## AlCr₂LaO₆ in R3, #146
TASK results
remark: not the ground state; doubtful
harmonic mean of the directional hole effective masses: 3.113 m0

## MoPt2Te6 in C2/m
r2SCAN+rVV10 results
electronic DOS in a window of about ±0.2 eV centered on the Fermi energy: 0.271 states/eV per atom
spin polarization around the Fermi energy: 26.89 %
maximum spin magnetic moment on a single atom: 2.273 μ_B

## Au₂Co₂In₃Sb₃ in P3m1, #156
hybrid DFT (HSE06) results
cell volume per atom: 20.8 Å^3/atom

## NiPt₃Si₈ in Pm3̄m, #221, (110) in-plane biaxial strain of +2.4%, no out-of-plane cell relaxation
AM05 results
electronic DOS in a window of about ±0.4 eV centered on the Fermi energy: 0.341 states/eV per atom
half-trace of the in-plane stress tensor (compression negative): 7.491 GPa

## carbon dioxide-III in Cmce, #64, pressurized to 2 GPa
DFT (LDA) results
cell volume per atom: 11.2 Å^3/atom
experiment: CO2 (Pa-3) at ambient pressure: volume 14.82 Å³/atom (150 K, diffraction)

## BiGaPt₂Zr₂ in I4̄2d, #122, (110) in-plane biaxial strain of +2%, no out-of-plane cell relaxation
hybrid DFT (HSE06) results
calculated bandgap: 1.12 eV

## Co₂In₂Pd₃ in C2/m, #12, biaxially strained by -1.5% in the (100) plane
DFT-PBEsol results
longest Pd bond length in the first coordination shell: 2.934 angstrom
strain along the (100) plane normal: 2.078 %

## Cd₅S₃Te₃Zn in Cm, #8
MACE-MPA-0 (machine-learned potential) results
G_Hill: 14.86 GPa
VRH-averaged elastic modulus E: 39.78 GPa
νH: 0.338
longitudinal sound velocity vl (polycrystalline): 3.447 km/s
polycrystalline transverse sound velocity: 1.703 km/s
Debye temperature ΘD from the average sound velocity: 183.4 K